Simulation summary

According to HSE06, Tl2Al2SSe3 in P3m1 has a calculated band gap of 1.3 eV.
At the PBE0@PBE level, ordered Al₀.₅Ga₀.₅N in P3m1 (1/1 SL) shows a calculated band gap of 4.9 eV.
According to PBE0, SnGeS₃Se in P3m1 (1/1 SL) (remark: doubtful: the step to a band edge, which was taken from another method's bands, may not hold here) has a calculated band gap of 0.9 eV.
According to PBEsol, Nb₆InPt in P4̄m2 (2/2 SL) has a calculated band gap of 0.0 eV.
At the r2SCAN level, matlockite-type BaFBr shows a calculated band gap of 5.3 eV. In experiments on it, the optical gap is 7.6 eV (excitation spectrum threshold).
At the r2SCAN level, Ni2In-type MnNiSi shows a calculated band gap of 0.0 eV.
According to PBEsol, PdRh in R-3m (2 + 2 superlattice) has a calculated band gap of 0.0 eV.
At the PBE level, WAl₅ in P6₃22 shows a calculated band gap of 0.0 eV.
According to HSEsol, a two-dimensional structure of ZrSeTe (bilayer, 180° twist, Te on top of Zr) has a calculated band gap of 0.6 eV.
According to HSE06@PBE, ZrBr₂Cl₂ in P1̄ (1/1 SL) has a calculated band gap of 4.3 eV.
At the PBE0@PBE level, AlGaB2P4 in P3m1 (1 + 1 superlattice) shows a calculated band gap of 1.7 eV.
At the GW (G0W0@PBE) level, HfZrPd₂Sn₂ in P4̄m2 (1/1 SL) shows a calculated band gap of 0.7 eV.
At the LAK level, ordered CdS₀.₅Se₀.₅ in P3m1 shows a calculated band gap of 1.6 eV.
According to GW (G0W0@PBE), HfTiO4 in I-4m2 (1 + 1 superlattice) has a calculated band gap of 3.9 eV. Measurements on HfTiO4 (orthorhombic, Pbcn) find an optical gap of 3.42 eV (film, annealed, indirect allowed transition, XPS Hf:Ti 0.38:0.62, optical absorption).
At the r²SCAN+rVV10 level, Co₃Pd in Imm2 shows a calculated band gap of 0.0 eV.
At the LAK level, a two-dimensional structure of MoS₂ (2L, θ = 180°, S atop S) shows a calculated band gap of 1.7 eV.